First-principles data

- Pt2Nb (space group Immm), Cd(Nb) defect, 1 out of 9: DFT-r2SCAN unit-cell parameter a 2.835 angstrom, b-axis length 3.941 angstrom, unit cell dimension c 8.548 angstrom, average nearest-neighbor distance at the 12-coordinate dopant site 2.844 angstrom, volume change per atom 0.602 %
- In3AsS3 (space group Cm): DFT-PBEsol Voigt–Reuss–Hill shear modulus 12.90 GPa, Young's modulus (Voigt–Reuss–Hill average) 33.26 GPa, Poisson's ratio (Hill) 0.289, longitudinal wave speed cL in a polycrystal 3.127 km s⁻¹, polycrystalline shear wave velocity 1.704 km s⁻¹
- Cu8Co (space group I4/mmm), (0 0 1)-oriented surface, d_slab = 7.1 Å: HSE12s net magnetic moment μ 0.22 μB/atom
- CSiO4 (space group P21), neutral O vacancy (site 3 of 4), 24-atom cell, from the pure elements: DFT-r2SCAN E_form 5.24 eV
- SrLi4As2 (space group R-3m), (11-20)-oriented surface, d_slab = 10.9 Å: DFT (LDA) calculated minimum vertical band gap 1.023 eV
- CaCs2ClI3 (space group Immm), (0 1 0)-oriented surface, d_slab = 15.1 Å: r²SCAN+D3(BJ) IP 5.74 eV
- ZrBaN2 (space group P4/nmm): DFT-HSE06 calculated minimum vertical band gap 2.117 eV; vs measured: smallest direct gap = 1.99 eV (298 K, diffuse reflectance)
- KCsSiF6 (space group F-43m): DFT-PBEsol static dielectric constant κ 9.6
- Zr3SSe5 (space group Cm): rev-vdW-DF2 cell volume per atom 24.7 A^3/atom
- MoV2Nb (space group P4/mmm), (1 1 0)-oriented surface, d_slab = 6.5 Å: HSE12 calculated band gap 0.00 eV
- Ni2Mn (space group I41/amd), (0 0 1)-oriented surface, d_slab = 10.8 Å: r²SCAN+rVV10 (remark: doubtful) near-EF spin polarization -61.10 %
- VMo5 (space group Cmmm), (100) surface, 4.4 Å film: DFT-PBEsol surface energy σ 3.07 J/m2